With DFT-PBEsol, we obtain for NSc (P6₃/mmc) (at 10 GPa) a softest optical mode frequency at q = 0 (negative if unstable) of 281.5 1/cm.
Experiment gives In0.5Ga0.5N (alloy, wurtzite, P63mc) a band gap of 1.75 eV (film, 295 K, optical absorption). Calculations on GaInN₂ (Cm) (uniaxial strain ∥ [010]: +1.5%) with DFT-r2SCAN yield a computed minimum direct band gap of 0.705 eV.
Experimentally, Ga2HgS4 (I-4) has a smallest direct gap of 2.84 eV (thiogallate, 300 K, optical). With GLLB-SC, we obtain for defect chalcopyrite Ga₂HgS₄ a computed minimum direct band gap of 2.788 eV.
Calculations on Co₃Fe₂Ni₃ (P4mm) (uniaxial strain ∥ [110]: -2.25%) with vdW-DF-cx yield a magnetic moment per atom of 1.4 μB per atom.
Calculations on Al₂Co₂Cu (R3m) with DFT-PBEsol yield a density of states within about 0.2 eV of the Fermi energy of 0.776 states/eV per atom, a near-EF spin polarization of -50.02 %, a largest local spin magnetic moment μ_spin of 1.658 μB, an isotropically averaged Drude plasma energy of 5.224 eV, an ωp (basal plane) of 5.253 eV and a ħω_p,c of 5.167 eV.
With DFT-PBEsol, we obtain for Al2NP (R-3m) a ΔHf of -0.5 eV atom⁻¹.
With PBE+D3(BJ), we obtain for Mo₄S₅Se₃ (Cm) (-3.6% (100) biaxial strain) (remark: doubtful) an average electron effective mass of 0.44 m0.
With DFT-PBEsol, we obtain for C₂O₆Ti (C2) a computed bandgap of 3.3 eV.
With PET-OMAD-S (machine-learned potential), we obtain for NbO₈Ti₃ (P2/m) a mean atomic volume of 11 Å3/atom.
Calculations on AuCuSn₂ (Imm2) (-1.5% (100) biaxial strain) with PET-MAD-S 1.6 (machine-learned potential) yield a mean atomic volume of 21 Å3/atom.
When FePS3 (C2/m) is measured, the volume is 19.73 Å³/atom (diffraction). Calculations on FePS₃ (C2/m) with rev-vdW-DF2 (remark: not the ground state) yield a mean atomic volume of 19 Å3/atom.
With DFT (LDA), we obtain for Mg₂O₅Zn₃ (I-4m2) (at 12 GPa) a mean atomic volume of 11 Å3/atom.
With SevenNet-l3i5 (machine-learned potential), we obtain for CCu₄O₆Si (C2) (at 8 GPa) a mean atomic volume of 12 Å3/atom.
Calculations on BrNTa (Cmmm) (at 6 GPa) with DFT-PBEsol yield a density of states within about 0.2 eV of the Fermi energy of 0.414 states/eV per atom.
In the lab, GaN (P63mc) shows a volume of 11.52 Å³/atom (diffraction). Calculations on beta-GaN with r2SCAN+rVV10 yield a mean atomic volume of 11 Å3/atom.
When CuO (tenorite, C2/c) is measured, the density is 6.515 g/cm³ (from X-ray cell). Calculations on CuO (P6₃mc) with DFT-PBEsol yield a density of 5.997 g/cc, a mean distance to the closest neighbouring atom of 1.897 angstrom, an a-axis lattice constant of 3.083 angstrom, a unit-cell parameter c of 5.351 angstrom and an average Cu-site bond length (4 nearest neighbors) of 1.931 angstrom.
With DFT-r2SCAN, we obtain for WCS (C2/m) a shortest W–neighbor distance in the first coordination shell of 2.187 angstrom and a first-shell W bond distance (max.) of 2.188 angstrom.
Measurements on In2O3 (Ia-3) find a formation enthalpy of -907.1 kJ/mol (298 K). Calculations on Rh2O3(II)-type In₂O₃ with DFT-PBE yield a ΔHf of -1.5 eV atom⁻¹.
With DFT-PBE, we obtain for Ge₅Si (P3m1) (+1.5% (11-20) biaxial strain) an energy relative to the unstrained structure of 4.619 meV per atom and a ⟨σ∥⟩ (tension positive) of 2.064 GPa.
With DFT-PBEsol, we obtain for GaO₆Sr₂V (Fm-3m) a static dielectric constant κ of 59.
Calculations on O₄VW (Cmmm) with LDA+U yield a density of states within about 0.2 eV of the Fermi energy of 0.229 states/eV per atom, a near-EF spin polarization of 47.09 % and a largest local spin magnetic moment μ_spin of 1.829 μB.
With DFT-PBEsol, we obtain for T′-CuEu₂O₄ a mean atomic volume of 13 Å3/atom.
Calculations on GePd₃Si₂Ti₃ (P-62m) with PET-OMat-S (machine-learned potential) yield a ΔHf of -0.8 eV atom⁻¹.
Calculations on C₃HfTaV (P3m1) (+0.5% (0001) biaxial strain) with PET-OMAD-S (machine-learned potential) yield an energy relative to the unstrained structure of 0.790 meV per atom and a ⟨σ∥⟩ (tension positive) of 2.462 GPa.
With HSE06@PBE, we obtain for Al4PSb3 (P-4m2) (+3% shear strain between [001] and [110]) a computed bandgap of 1.3 eV.
With rev-vdW-DF2, we obtain for B6N5P (P-62m) a mean atomic volume of 10 Å3/atom.
With DFT-PBE, we obtain for GeO₆Sr₂Ti (Fm-3m) (in the Sr₂HfGeO₆ lattice) (remark: doubtful) a hole conductivity effective mass (directional harmonic mean) of 1.200 m0.
With DFT-PBEsol, we obtain for BrCl₅Cs₂Sr₂ (I4/mmm) (remark: doubtful) a hole conductivity effective mass (directional harmonic mean) of 1.603 m0.
Experiment gives Si0.5Ge0.5 (alloy, amorphous) an optical gap of 1.45 eV (film, hydrogenated a-Si,Ge:H, about 50 at.% Ge, glow discharge, Tauc plot). With DFT-HSE06, we obtain for GeSi (R-3m) (+2% (0001) biaxial strain) a computed bandgap of 0.7 eV.
With PBE0, we obtain for AlO₄V (I-4m2) a computed bandgap of 2.3 eV.
Calculations on H₂NaO₉P₃ (P-1) with DFT-PBEsol yield an average electron effective mass of 0.58 m0.
With WC, we obtain for Ag₃Ni (P4/mmm) (remark: doubtful) a density of states within about 0.2 eV of the Fermi energy of 0.552 states/eV per atom.